Computed values

r2SCAN+U run on MoO3 (space group R3c) finished: rigidity modulus = 26 GPa, Young's modulus (Y) = 63 GPa
r2SCAN run on tetragonal scheelite BiVO4 (space group I41/a) finished: rigidity modulus = 46 GPa, Young's modulus (Y) = 125 GPa
PBEsol run on orthorhombic BePd2B (space group Amm2) finished: rigidity modulus = 79 GPa, Young's modulus (Y) = 213 GPa
r2SCAN run on orthorhombic SnAu2Sb (space group Pmmn) finished: rigidity modulus = 19 GPa, Young's modulus (Y) = 53 GPa
r2SCAN+rVV10 run on Ag2O3 (space group Fdd2) finished: rigidity modulus = 40 GPa, Young's modulus (Y) = 106 GPa
r2SCAN run on cubic SnCu4Li (space group F-43m) finished: rigidity modulus = 34 GPa, Young's modulus (Y) = 93 GPa
r2SCAN run on YOF (space group P21/m) finished: rigidity modulus = 41 GPa, Young's modulus (Y) = 107 GPa
PBEsol run on cubic Ru2TiSc (space group Fm-3m) finished: rigidity modulus = 85 GPa, Young's modulus (Y) = 224 GPa
r2SCAN run on hexagonal GaTi4C3 (space group P6_3/mmc) finished: rigidity modulus = 149 GPa, Young's modulus (Y) = 353 GPa
r2SCAN run on MnNi7 (space group Fm-3m) finished: rigidity modulus = 104 GPa, Young's modulus (Y) = 266 GPa
r2SCAN run on hexagonal Nb2Ta5 (space group P6/mmm) finished: rigidity modulus = 40 GPa, Young's modulus (Y) = 112 GPa
r2SCAN run on monoclinic Al3ScO6 (space group C2/m) finished: rigidity modulus = 54 GPa, Young's modulus (Y) = 138 GPa
r2SCAN run on trigonal Al6Ir12HfSc5 (space group P-3m1) finished: rigidity modulus = 74 GPa, Young's modulus (Y) = 200 GPa
r2SCAN run on SnGe2O6 (space group C2/c) finished: rigidity modulus = 50 GPa, Young's modulus (Y) = 124 GPa
r2SCAN+rVV10 run on cubic In4Rh3Ru (space group Im-3m) finished: rigidity modulus = 86 GPa, Young's modulus (Y) = 223 GPa
r2SCAN+rVV10 run on orthorhombic Sn5PbO12 (space group Cmmm) finished: rigidity modulus = 89 GPa, Young's modulus (Y) = 232 GPa
r2SCAN run on tetragonal Al28Si6P21 (space group P-4m2) finished: rigidity modulus = 48 GPa, Young's modulus (Y) = 122 GPa
r2SCAN run on cubic PdCoMn2 (space group Fm-3m) finished: rigidity modulus = 74 GPa, Young's modulus (Y) = 192 GPa
r2SCAN+rVV10 run on hexagonal MoWSe2S2 (space group P-6m2) finished: rigidity modulus = 39 GPa, Young's modulus (Y) = 94 GPa
r2SCAN+rVV10 run on tetragonal Zn2AsCl (space group I-42d) finished: rigidity modulus = 14 GPa, Young's modulus (Y) = 37 GPa
r2SCAN run on Cs2HgGe (space group Cmcm) finished: rigidity modulus = 5 GPa, Young's modulus (Y) = 12 GPa
r2SCAN run on hexagonal V5O4S (space group P6_3/mmc) finished: rigidity modulus = 99 GPa, Young's modulus (Y) = 249 GPa
r2SCAN run on rhombohedral AgLi5B6C6 (space group R-3m) finished: rigidity modulus = 117 GPa, Young's modulus (Y) = 282 GPa
r2SCAN run on cubic Ni3Mn4As4 (space group P-43m) finished: rigidity modulus = 48 GPa, Young's modulus (Y) = 125 GPa
r2SCAN+rVV10 run on TlPb4LaSe6 (space group I41/amd) finished: rigidity modulus = 23 GPa, Young's modulus (Y) = 60 GPa
r2SCAN+rVV10 run on triclinic NH3OF4 (space group P1) finished: rigidity modulus = 6 GPa, Young's modulus (Y) = 16 GPa
r2SCAN run on orthorhombic Ag3Li4Se (space group Cmcm) finished: rigidity modulus = 24 GPa, Young's modulus (Y) = 61 GPa
r2SCAN run on Cr2O3 (space group R-3c) finished: rigidity modulus = 118 GPa, Young's modulus (Y) = 304 GPa [lab value: shear modulus = 129 GPa, Young's modulus = 276 GPa (possibly elevated)]
r2SCAN run on tetragonal RbBC4N4 (space group I4_1/a) finished: rigidity modulus = 6 GPa, Young's modulus (Y) = 16 GPa
r2SCAN+rVV10 run on tetragonal SnFe2Nb2Te (space group P-4m2) finished: rigidity modulus = 87 GPa, Young's modulus (Y) = 224 GPa
r2SCAN run on IrBe (space group Pm-3m) finished: rigidity modulus = 143 GPa, Young's modulus (Y) = 366 GPa
r2SCAN run on rhombohedral Be3NiCo4GeSi (space group R3m) finished: rigidity modulus = 116 GPa, Young's modulus (Y) = 293 GPa